Computed values

crystal & symmetry & system & functional & V/N [A^3/atom] & experimental value \\
\hline
rhombohedral La$_6$NbO$_{12}$ & R$\bar{3}$, rhombohedral & - & DFT-r2SCAN & 16.1 & - \\
orthorhombic AlCdSbTe & Pmn2$_1$, orthorhombic & - & r²SCAN+rVV10 & 31.6 & - \\
hexagonal C$_3$GaV$_4$ & P6$_3$/mmc, hexagonal & - & DFT (LDA) & 9.9 & - \\
La28IrPd11 & Cm & - & DFT-r2SCAN & 30.7 & - \\
triclinic O$_{48}$Pb$_{15}$Sb$_8$Tm$_8$Zn & P1, triclinic & - & r²SCANh & 13.9 & - \\
rhombohedral CuPb$_7$Sn$_{24}$Te$_{32}$ & R3m, rhombohedral & - & DFT-r2SCAN & 33.3 & - \\
trigonal GaO$_3$Si & P$\bar{3}$1m, trigonal & - & r²SCAN+rVV10 & 11.3 & - \\
orthorhombic GeNV$_3$ & Cmcm, orthorhombic & - & DFT-r2SCAN & 11.7 & - \\
orthorhombic GeO$_3$Tl$_2$ & Cmc2$_1$, orthorhombic & - & DFT-r2SCAN & 18.8 & - \\
ZrNiAl-type LaPtSn & - & - & DFT-r2SCAN & 23.9 & LaPtSn (Pnma): volume = 23.63 Å³/atom (diffraction) \\
orthorhombic B$_{12}$ClPrRb & Imm2, orthorhombic & no spin & DFT-r2SCAN & 11.6 & - \\
trigonal AuHoSSe & P3m1, trigonal & - & r²SCAN+rVV10 & 23.8 & - \\
tetragonal Al$_6$HfTa & P4/mmm, tetragonal & - & DFT-PBEsol & 16.2 & - \\
Ca2Bi & I4/mmm & - & r²SCAN+rVV10 & 32.6 & volume = 30.71 Å³/atom (diffraction) \\
cubic AuCu$_7$ & Fm$\bar{3}$m, cubic & - & r²SCAN+rVV10 & 12.2 & - \\
orthorhombic MnPt$_5$ & Cmmm, orthorhombic & - & DFT-r2SCAN & 15.1 & - \\
orthorhombic BiCsKSn & Pbcm, orthorhombic & - & r²SCAN+rVV10 & 40.7 & - \\
monoclinic S$_4$SiSr$_2$ & P2$_1$/m, monoclinic & - & DFT-r2SCAN & 24.6 & - \\
orthorhombic CuLa$_3$Pt$_2$ & Pnma, orthorhombic & - & r²SCAN+rVV10 & 25.2 & - \\
cubic Fe$_{15}$SbTi$_{16}$ & Fm$\bar{3}$m, cubic & - & DFT-r2SCAN & 14.0 & - \\
Zr3Pt3Sb4 & I-43d & - & r²SCAN+rVV10 & 20.9 & - \\
monoclinic Cu$_2$Ga$_3$Y & C2/m, monoclinic & - & r²SCAN+rVV10 & 16.4 & - \\
hexagonal Mn$_6$Sn$_6$Y & P6/mmm, hexagonal & - & DFT-r2SCAN & 19.7 & - \\
SmIr3P & I4mm & - & DFT-r2SCAN & 16.9 & - \\